r2SCAN gives Bi substituting for Ge (site 8 of 8) in SnSiGe₂ (P1) (1 in 16) a lattice parameter a of 4.162 Å, a cell length b of 7.267 Å, a lattice parameter c of 13.66 Å, a mean distance between the dopant and its 4 nearest neighbours of 2.806 Å and a relative change in volume per atom of 2.863 %.

r2SCAN+D3(BJ) predicts that PS2 (P-3m1) has a lattice parameter a of 3.261 Å, a lattice parameter c of 5.781 Å, a volumetric mass density of 2.965 g/cm^3, an average distance from each atom to its closest neighbor of 2.316 Å and an avg. distance from P to its 6 NNs of 2.316 Å.

In experiments on Cs7Fe4F15 (P21/c), a = 7.897, b = 11.077, c = 11.819 Å (diffraction, on the paper's own axes). r2SCAN gives Cs₇Fe₄F₁₅ (P2₁/c) a lattice parameter a of 7.856 Å, a cell length b of 11.07 Å, a lattice parameter c of 11.70 Å and a lattice parameter β (conventional cell) of 91.96 °.

r2SCAN predicts that PdAg₂ (Pnma) has a lattice parameter a of 7.747 Å, a cell length b of 2.804 Å, a lattice parameter c of 9.186 Å, a volumetric mass density of 10.72 g/cm^3, an average distance from each atom to its closest neighbor of 2.770 Å and a separation of the closest pair of atoms of 2.763 Å.